First-principles data

formula, space group, case, experiment, functional, remark, result
Ba6ZnAu, I4/mmm, -, -, WC, doubtful: it includes the strain energy of another functional's geometry, E_form -0.04 eV/atom
Ti4TaC5, I4/m, at 15 GPa, -, r²SCAN, -, lattice parameter a 6.777 Å; unit-cell edge length c 4.290 Å; volumetric mass density 7.290 g/cm^3; mean distance to the closest neighbouring atom 2.126 Å; shortest bond length from Ti to its first coordination sphere 2.121 Å; distance from titanium to the furthest atom in its first coordination sphere 2.152 Å
SrTl2Se2O8, R-3m, -, -, LAK, doubtful: it includes the strain energy of another functional's geometry, E_form -1.46 eV/atom
BaFeO2H, P4/mmm, -, -, MACE-MPA-0 (machine-learned potential), without LO-TO splitting, top zone-centre optical mode 856 cm^-1
LiGaSe2, Ibam, -, -, SCAN, -, hole effective mass (harmonic mean over directions) 0.521 mₑ
rhombohedral Al4C3, -, -, volume = 11.42 Å³/atom (diffraction), SOGGA, -, volume 11.4 Å³ per atom
Ta4V5, P-3m1, -, -, HSE, doubtful: it relaxed to a cell whose proportions differ from the given one's by over 8%, calculated band gap 0.00 eV
Co4Pt3Mn2, C2/m, -2.4% biaxial strain in the (001) plane, -, HSE, -, calculated band gap 0.00 eV
RbCrS2O8, P-3, -, -, OFR2, -, maximum local spin moment 2.786 μB
C14H14Cl2N2OZn, P-1, at 1 GPa, -, r²SCAN, doubtful, me* 6.13 mₑ
TiSn2, Fddd, on the lattice of MoSn2, -, r²SCAN, -, Debye temperature from elastic constants 292.1 K
C4H16B5NO11, P1, -1.5% biaxial strain in the (001) plane, -, r2SCAN+D3(BJ), -, me* 0.71 mₑ
Pt3PdSe8, P2/m, -, -, rev-vdW-DF2, -, volume 22.5 Å³ per atom
PdGa4, Ccce, -, -, GGA-PBEsol, doubtful, DOS within ~0.2 eV of EF 0.319 states/eV per atom
MnPdNi4, F-43m, spins up-up-down-down, -, HSE, -, calculated band gap 0.00 eV
RuNi3Cu3, I4mm, -, -, MACE-MPA-0 (machine-learned potential), -, bulk elastic modulus 179 GPa
C6H4BCl3N2Se, C2/m, -, -, DD-r2SCANH, -, calculated smallest valence-to-conduction band gap at the same k-point 3.658 eV
In2AsAl2P5, I-4m2, -, -, HSE, doubtful: it includes the strain energy of another functional's geometry, E_form -0.27 eV/atom
Nb2Re2S5Te3, P3m1, +1% biaxial strain in the (0001) plane, -, rev-vdW-DF2, -, volume 20.7 Å³ per atom
Al2B2N3As, P3m1, on the lattice of Ga2B2N3As, -, rev-vdW-DF2, -, DOS within ~0.2 eV of EF 0.210 states/eV per atom
SnSe, P63/mmc, -, -, HSE, doubtful: it includes the strain energy of another functional's geometry, ΔE relative to I4/mmm 50.82 meV atom⁻¹
Ni2In, C2/m, -, -, MACE-MPA-0 (machine-learned potential), -, "VRH shear modulus G 30.82 GPa; VRH Young's modulus 84.43 GPa; ν (Hill average) 0.369; speed of sound (longitudinal, polycrystalline) 4.049 km/s; transverse wave speed cT in a polycrystalline solid 1.842 km/s; Debye temperature from elastic constants 255.6 K"
Co2Pd3Fe, Pmm2, -1.5% uniaxial strain along [001], -, AM05, -, DOS within ~0.2 eV of EF 1.003 states/eV per atom; degree of spin polarisation around EF -72.72 %; maximum local spin moment 2.925 μB
KNaPuCl6, Cm, +1% biaxial strain in the (001) plane, -, HSE, -, net spin moment 0.44 μB/atom
Co5Al4Ge, P4/mmm, -, -, GGA-PBEsol, -, E_form -0.52 eV/atom
In4Ga2N3As3, P-4m2, -, -, GGA-PBEsol, -, volume 19.5 Å³ per atom
AlBN2, Pmm2, at 4 GPa, -, rev-vdW-DF2, -, calculated band gap 2.67 eV
WMoAs2Br2, P3m1, -, -, r2SCAN+D3(BJ), -, calculated band gap 0.65 eV
La4AgS7, C2/m, -, -, SevenNet-0 (machine-learned potential), -, E_form -1.79 eV/atom
Cu7Pb, Fm-3m, -, -, r2SCAN-L, -, calculated band gap 0.00 eV
AlIrLi2, I4/mmm, on the lattice of MgIrLi2, -, SG4, doubtful, DOS within ~0.2 eV of EF 0.393 states/eV per atom; ⟨vF⟩ 6.498 10⁵ m/s
Ni, I4/mmm, -, "Ni (cubic, Fm-3m): density = 8.9 g/cm³ (293 K)", GGA-PBEsol, -, volumetric mass density 9.264 g/cm^3; mean distance to the closest neighbouring atom 2.402 Å; lattice parameter a 2.898 Å; unit-cell edge length c 2.505 Å; mean bond length between the Ni site and its 14 nearest neighbours 2.558 Å